Hg₂AsI₂ (P-1), at 2 GPa; r2SCAN+D3(BJ); cell length a: 6.873 Å; lattice parameter b: 7.255 Å; unit cell dimension c: 7.403 Å; volumetric mass density: 7.859 g/cm3; average nearest-neighbor distance: 2.595 Å; shortest bond length from I to its first coordination sphere: 2.740 Å
Mg₂CdZnSe₄ (P-42m), on the lattice of Mg2CdZnS4; r2SCAN+D3(BJ)-ATM (remark: without LO-TO splitting); ω_max(Γ): 375 cm⁻¹
SnHf₂SiO₈ (C2/m), on the lattice of SnGe2SiO8; B3LYP; computed minimum vertical band gap: 4.819 eV
PdNiIn₂ (Fm-3m); LDA; formation energy: -0.33 eV/atom
Mo₂Ge (I4/mmm); HSE06; formation energy: 0.01 eV/atom
YGe (P2₁/m); rev-vdW-DF2; density of states N(E) averaged over approximately E_F ± 0.4 eV: 0.525 states/eV per atom
Sc₂B₃N₅ (I-4m2), at 2 GPa; PBEsol (remark: without LO-TO splitting); ω_max(Γ): 1024 cm⁻¹
CrIrAu₂ (P4/mmm); WC (remark: doubtful: it includes the strain energy of another functional's geometry); ΔH_mix relative to CrIr₃ (Pm-3m) and CrAu₃ (Pm-3m): 232.8 meV per atom
Y₂PdGa (P4/mmm); r2SCAN; formation energy: -0.79 eV/atom
Ta₂PtPd (Cmmm), +1.5% biaxial strain in the (001) plane, other dimensions held; PET-OMat-S (machine-learned potential); E_strained − E_unstrained: 12.16 meV per atom; mean biaxial stress (tension positive): 7.571 GPa
LaY₂Cu₃O₆ (C2/m); PBEsol; formation energy: -2.37 eV/atom
Cd₅HgTe₆ (P3m1); TASK; orientationally averaged effective hole mass (harmonic average): 0.253 m0
TiTaWRu₃ (P3m1); PET-MAD-S 1.6 (machine-learned potential) (remark: doubtful: the cell is unstable against strain in DFT); elastic constant C11: 281.1 GPa; elastic constant C12: 173.2 GPa; elastic constant C13: 152.6 GPa; elastic constant C33: 296.4 GPa; elastic constant C44: 19.41 GPa
SrO₂ (strontium peroxide) (C2/c); LDA; computed minimum vertical band gap: 3.196 eV
Sr₂HfTe₄ (Pbam); SevenNet-l3i5+D3(BJ) (machine-learned potential); G_VRH: 15.37 GPa; isotropic Young's modulus in the Voigt–Reuss–Hill (VRH) scheme: 40.58 GPa; Poisson's ratio (Hill): 0.320; polycrystalline P-wave velocity: 3.089 km s⁻¹; v_t (polycrystal): 1.589 km s⁻¹; Debye characteristic temperature from elastic data: 164.1 K
YZrTi₂P₂ (I4mm); PBEsol; formation energy: -1.22 eV/atom
Cs₃AgTe (P6₃/m), -1% uniaxial strain along [0001]; PBEsol (remark: without LO-TO splitting); ω_max(Γ): 168 cm⁻¹
ZnNiH₃ (Pm-3m); PET-OMat-S (machine-learned potential); min. optical phonon freq. at Γ (imag. as negative): 84.31 cm⁻¹
Cd2SeTe (P-4m2), -0.75% uniaxial strain along [001]; HSE06; computed energy gap: 1.33 eV
ScAgSe₂ (P-3m1); LDA; computed energy gap: 0.25 eV
chalcopyrite zinc germanium phosphide (I-42d), -0.5% biaxial strain in the (110) plane; r2SCAN (remark: without LO-TO splitting); ω_max(Γ): 398 cm⁻¹; vs experiment: unstrained ZnGeP2 (I-42d): highest zone-centre phonon 399 cm⁻¹ (optical phonon spectroscopy)
Hf₂NbBi (P4/mmm); rVV10; computed energy gap: 0.00 eV
Tl₃TeBr (C2/m); rVV10 (remark: without LO-TO splitting); ω_max(Γ): 104 cm⁻¹
PbTi4O9 (C2); PBEsol; bulk elastic modulus: 78 GPa